F₆Mn₂V (#149) by r²SCAN+U → magnetization M 0.33 Bohr magnetons per atom
CrO₆SrTe (#113) by r²SCAN+U+rVV10 → volume per atom 14.6 Å³/atom
F₃V (#140) by r²SCAN+U → formation energy per atom -3.18 eV atom⁻¹ [measured: F3V (R-3c): formation enthalpy = -319 kcal/mol (298 K)]
Cr₂S₄Zn (#74) by r2SCAN (remark: the magnetic order is undecided) → magnetization M 0.86 Bohr magnetons per atom [measured: Cr2S4Zn (Fd-3m): saturation moment per atom = 0.8571 μB (single crystal, in a saturating field, 1.5 K, pulsed-field magnetisation)]
Br₂Ca₃Fe₂O₅ (#139), transition: Néel by r²SCAN+rVV10 fit to orders, mean field → mean-field T_N from exchange constants fitted to magnetic orderings 1468 K
Bi₂Br₉Rb₃ (#1) by r²SCAN+rVV10 → formation energy per atom -1.35 eV atom⁻¹
CaMn₂O₆Pr (#11) by r2SCAN → volume per atom 11.1 Å³/atom
Se₂TlY (#166) by r2SCAN → reaction energy for release of solid selenium 1.94 eV per Se atom, mass fraction released as Se in the first step 8.8 %
Y2Ni2Ir2P3 (I-4m2) by r2SCAN → bulk modulus 172 GPa
Hf2Nb2O9 (Ima2) by HSE06 with spin-orbit coupling → calculated bandgap 3.41 eV
Ca2Co3Fe2O10 (P1) by r2SCAN → maximum on-site magnetic moment 3.77 Bohr magnetons, μ0M 0.00 T, energy gain of the FM state over the most stable alternative spin configuration -5 meV per magnetic atom
Ag₂Ga₆Sr₃Zn₄ (#139) by r2SCAN → decomposition energy (negative if stable) 16 meV/atom, Fermi-level density of states 0.38 per eV per atom